DFT results

formula  symmetry  case  experiment  method  remark  result
SrPbTi2O6  Fm-3m  -  Pb0.5Sr0.5TiO3 (alloy): optical gap 3.55 eV (film)  HSEsol  -  calculated band gap 3.11 eV
Ag2MnSi2O6  Fdd2  -  -  PBE+U  -  cell length a 7.868 Å; b-axis length 21.95 Å; c-axis lattice parameter 7.387 Å
GeSi2N4  Cc  -  -  PBE+D3(BJ)  doubtful  orientationally averaged effective hole mass (harmonic average) 1.423 mₑ
ScTl3C3  P63/mmc  -  -  r2SCAN meta-GGA  -  formation energy per atom 0.97 eV per atom
ordered MgS0.5Se0.5  P4/mmm  -  -  r2SCAN meta-GGA  -  conduction-band effective mass 0.32 mₑ
hexagonal Ni2In  P63/mmc  at 1.5 GPa  Ni2In (P63/mmc) at ambient pressure: volume 13.56 Å³/atom (diffraction)  PET-OMat-S (machine-learned potential)  -  volume per atom 13.9 Å³/atom
TaNbO5  Pmc21  -3% uniaxial strain along [100]  -  r2SCAN meta-GGA  doubtful  conduction-band effective mass 0.68 mₑ
BaCd2P2  P-3m1  -  -  GGA-PBE  -  volume per atom 26.1 Å³/atom